First-principles data

Ta2Ba3Se9 (P21/c) by optB88-vdW => formation enthalpy -1.37 eV/atom
HgBa2S5 (Pnma) by PBE0 => formation enthalpy -1.32 eV/atom
monazite-(Nd) (NdPO4) by PBEsol => formation enthalpy -3.06 eV/atom [experiment: formation enthalpy -1965 kJ/mol, or -3.394 eV/atom (monazite, powder, 298.15 K, high temperature drop solution calorimetry)]
AlB2-type ZrB2 (P6/mmm), geometry: r2SCAN by RPA (remark: from hcp Zr) => formation enthalpy -1.06 eV/atom [experiment: formation enthalpy -322.59 kJ/mol (298 K)]